DFT results

Task: estimate the r²SCAN result for Ga5PAs4 in Cm.
Answer: volume 22 Å³ per atom

Q: What does GGA-PBE give for LiMg2Ag in Fm-3m (+1.5% [111] uniaxial strain)?
A: The volume is 19 Å³ per atom.

Q: What does MACE-MPA-0+D3(BJ) (machine-learned potential) give for WMoS4 in R3m (+1.2% (0001) biaxial strain)?
A: The volume is 18 Å³ per atom.

In the lab, CuGaTe2 (I-42d) shows a formation enthalpy of -168.2 kJ/mol.
Q: What does GGA-PBE give for copper gallium telluride in P4/mmm?
A: The formation energy is -0.1 eV per atom.

Task: estimate the GGA-PBEsol result for MgCdS2 in R3m (+3% (10-10) biaxial strain).
Answer: energy relative to the unstrained cell 10.10 meV/atom and mean in-plane stress, positive in tension 2.363 GPa

Measurements on Fe0.5Pd0.5 (alloy, Fm-3m) find a saturation moment per atom of 1.604 μB.
Q: What does r²SCAN give for iron palladium in P63/mmc?
A: The magnetic moment is 1.7 μB per atom.

Experimentally, unstrained Sr2Mn2O5 (Pbam) has an ordered moment of 3.44 μB (for Mn, 20 K, neutron powder diffraction).
Q: What does SCAN give for Sr2Mn2O5 in Pbam (+1.5% biaxial strain in the (010) plane) (remark: not the ground state)?
A: The largest spin moment on one atom is 3.617 μB.

Q: What does PBE0 give for Ba2SrCaTi4O12 in I4/mmm (-1% (110) biaxial strain)?
A: The computed smallest direct gap is 4.200 eV.

Task: estimate the BLYP result for YSc2N3 in I4/mmm (+1.6% biaxial strain in the (001) plane).
Answer: energy relative to the unstrained cell 6.588 meV/atom and mean in-plane stress, positive in tension 5.092 GPa

Task: estimate the GGA-PBEsol result for tetragonal perovskite barium titanium oxide (+1.5% (001) biaxial strain, out-of-plane dimension fixed).
Answer: mean distance to the nearest neighbour 2.101 Å, shortest distance from O to its first shell of neighbours 1.841 Å and longest distance from O to its first shell of neighbours 2.014 Å

Q: What does AM05 give for RbZn2BO3H2 in R32?
A: The lowest optical phonon at the zone centre (negative if imaginary) is 22.74 cm⁻¹.

Task: estimate the GGA-PBEsol result for TiW in Cmmm (+3% [010] uniaxial strain).
Answer: longest distance from Ti to its first shell of neighbours 2.794 Å and mean transverse strain -1.089 %

Q: What does GGA-PBE give for CdZn3O4 in P-43m?
A: The electron effective mass is 0.09 electron masses.

Q: What does GGA-PBE give for TaW3Si8 in Pmmm (+2% (001) biaxial strain)?
A: The longest distance from W to its first shell of neighbours is 2.679 Å and the strain normal to the (001) plane is -0.701 %.

Measurements on Zr2Pd (I4/mmm) find a volume of 19.87 Å³/atom (diffraction).
Q: What does optB88-vdW give for MoSi2-type Zr2Pd in I4/mmm?
A: The volume is 20 Å³ per atom.

Q: What does GGA-PBE give for V6AlSb in P-6m2 (at 7.5 GPa)?
A: The density of states within about 0.2 eV of the Fermi level is 1.188 states/eV per atom.